First-principles data

Co1 Ga1 Ru1 Ti1 (F-43m, cubic), under 8 GPa by BEEF-vdW => theoretical E<sub>g</sub> 0.00 eV
Li1 Na3 O4 Sr2 (Cm, monoclinic) by HSE06+BSE => n at 589 nm including e–h interaction 1.956
TaVAu6 (Cmmm) by SevenNet-0 (machine-learned potential) => lowest zone-center optical phonon frequency (negative if imaginary) 19.02 1/cm
MgRhPtAu (Pmmm) by r2SCAN => lowest zone-center optical phonon frequency (negative if imaginary) 81.83 1/cm
Ga1 Sn1 Ti4 (P-6m2, hexagonal) by LDA => DOS within ~0.2 eV of E<sub>F</sub> 1.065 states/eV per atom
Ba2TcH7 (Cm), +6.75% shear strain between [001] and [010] by PET-OMat-S+D3(BJ) (machine-learned potential) => lowest zone-center optical phonon frequency (negative if imaginary) 68.96 1/cm
K2NiF4-type Ca2SiO4 (I4/mmm), +2% biaxial strain in the (100) plane by ωB97X => theoretical lowest direct bandgap 12.15 eV
S1 Sc2 Te1 (P6<sub>3</sub>/mmc, hexagonal), under biaxial strain of -3.6% in the (0001) plane by SCAN => DOS within ~0.2 eV of E<sub>F</sub> 0.286 states/eV per atom, elastic strain energy 23.61 meV/atom, avg. in-plane stress (+ = tension) -5.073 GPa
A15-type V<sub>3</sub>Ge, strained +2.4% in shear between [001] and [110] by r2SCAN => mean nearest-neighbour distance 2.438 Å, smallest first-neighbour distance of vanadium 2.368 Å, first-shell V bond distance (max.) 2.966 Å
C (Fd-3m), -1.2% biaxial strain in the (110) plane by MS0 => elastic strain energy 7.138 meV/atom, avg. in-plane stress (+ = tension) -16.55 GPa
Al4CO4 (Cmc21), -1% uniaxial strain along [010] by PBEsol => elastic strain energy 0.461 meV/atom, uniaxial normal stress (compression negative) -1.179 GPa
Hf3 O8 Sn1 (P-43m, cubic) by PBEsol (remark: without LO-TO splitting) => highest phonon wavenumber at q = 0 (without LO–TO splitting) 713 1/cm
As1 Ba2 K2 P1 (P-4m2, tetragonal) by DD-r2SCANH => theoretical E<sub>g</sub> 2.15 eV
Al3 Cu1 Ir2 Zr3 (P-62m, hexagonal) by PET-MAD-S 1.6 (machine-learned potential) => formation energy -0.83 eV atom⁻¹
ZnCdGa4O8 (C2/m), +3.6% shear strain between [001] and [010] by GW (G0W0@PBEsol) => theoretical E<sub>g</sub> 2.52 eV
cuprous selenide (Cu<sub>2</sub>Se) (Pn-3m, cubic) by HSE06 => atomic volume 24.0 Å³ per atom [lab value: Cu2Se (F-43m): volume = 16.60 Å³/atom (diffraction)]